DFT results

With hybrid DFT (HSE06), we obtain for V2CrMn (space group P4/mmm, #123) a volume of 11.7 Å³/atom.
With rev-vdW-DF2, we obtain for Hf3SSeTe4 (space group P3m1) (+0.8% biaxial strain in the (0001) plane) a volume of 28.0 Å³/atom.
With PET-MAD-S 1.6 (machine-learned potential), we obtain for CdHg3Zn3Se7 (space group R3m, #160) a volume of 26.5 Å³/atom.
With hybrid DFT (HSE06), we obtain for K2LiMoO3F3 (space group R3, #146) a volume of 15.4 Å³/atom.
Calculations on Rb4PtAs2 (space group R-3m, #166) (at a pressure of 4.5 GPa) with vdW-DF3-opt2 yield a volume of 32.4 Å³/atom.
With r2SCAN+D3(BJ), we obtain for C10H8As3O6Ta (space group C2, #5) a volume of 13.4 Å³/atom.
Calculations on InSnO3 (space group P-31m, #162) with PBEsol+D3 yield a volume of 17.2 Å³/atom.
With DFT (r2SCAN), we obtain for Mg4Sn3S7 (space group Imm2, #44) (at a pressure of 1 GPa) a volume of 20.6 Å³/atom.
Calculations on AgFeS2 (space group P63/mmc) with MACE-MPA-0 (machine-learned potential) yield a volume of 17.1 Å³/atom. In the lab, AgFeS2 (I-42d) shows a volume of 20.04 Å³/atom (diffraction).
With DFT (r2SCAN), we obtain for Ba2CuO3 (space group Immm, #71) (+1.2% biaxial strain parallel to (001)) a volume of 17.3 Å³/atom.
With DFT-PBEsol, we obtain for CoNi3Si8 (space group Cmmm, #65) (+0.75% biaxial strain parallel to (010)) a volume of 12.9 Å³/atom.
Calculations on Rb2NaP (space group P6_3/mmc, #194) with B1WC yield a volume of 32.9 Å³/atom.
Calculations on Ge2SnTiO6 (space group Fm-3m, #225) with MACE-MPA-0 (machine-learned potential) yield a volume of 12.5 Å³/atom.
Calculations on In5GaSb6 (space group C222, #21) (+1% biaxial strain parallel to (010)) with DFT (r2SCAN) yield a volume of 34.4 Å³/atom.
Calculations on C18H4F4N4S4 (space group P-1, #2) (at a pressure of 1 GPa) with HSE06+D3 yield a volume of 11.7 Å³/atom. Measurements on C18H4F4N4S4 (P-1) at ambient pressure find a volume of 12.15 Å³/atom (93 K, diffraction).
With PET-OMAD-S (machine-learned potential), we obtain for cubic HgTe (space group F-43m, #216) a volume of 34.7 Å³/atom. In the lab, it shows a volume of 33.70 Å³/atom (diffraction).